Computed values

| formula | space group | case | functional | remark | result | experiment |
|---|---|---|---|---|---|---|
| RbScPBr | R3m | - | GGA-PBE | - | E_f -1.26 eV per atom | - |
| GeBi₂S₂Te₂ | - | two-dimensional structure, +3.2% uniaxial strain in its plane, at right angles to a shortest lattice vector, other dimensions held | HSE06 | doubtful | ionization potential (IP) 5.94 eV | - |
| BeZnSeTe | P3m1 | - | optB88-vdW | - | E_f -0.50 eV per atom | - |
| ferroelectric LiTaO3 | R3c | -0.8% uniaxial strain along [0001] | GGA-PBEsol | - | volume per atom 10.5 Å^3/atom | unstrained LiTaO3 (R3c): volume 10.57 Å³/atom (293 K, diffraction) |
| YTiO₃ | P6₃/mmc | - | GGA-PBE | - | magnetization M 0.04 μB per atom | YTiO3 (orthorhombic GdFeO3-type perovskite, Pnma): saturation moment per atom 0.16 μB (single crystal, magnetometry) |
| RuNiGe₂ | Pmc2₁ | -1.2% biaxial strain in the (001) plane | GGA-PBEsol | - | volume per atom 13.6 Å^3/atom | - |
| AgIn | P4/mmm | +3.6% biaxial strain in the (001) plane, other dimensions held | PET-OMat-S (machine-learned potential) | - | E(ε) − E(0) 18.34 meV atom⁻¹; mean in-plane stress (negative in compression) 3.193 GPa | - |
| Ga₅PSb₄ | Imm2 | - | GGA-PBE | - | volume per atom 28.0 Å^3/atom | - |
| ScAl₃O₆ | Cm | +3.6% biaxial strain in the (100) plane, other dimensions held | GGA-PBEsol | - | theoretical lowest direct bandgap 4.017 eV | - |
| RuIr5 | C2/m | -2.4% uniaxial strain along [001] | MACE-MPA-0 (machine-learned potential) | - | volume per atom 14.1 Å^3/atom | - |
| SnGe₂Si₂ | Cm | +1.5% biaxial strain in the (001) plane | HSE06@PBE | - | theoretical lowest direct bandgap 1.063 eV | - |
| LaBiAl₂O₆ | P4/mmm | - | r²SCAN | doubtful | effective mass of electrons 0.44 m_0 | - |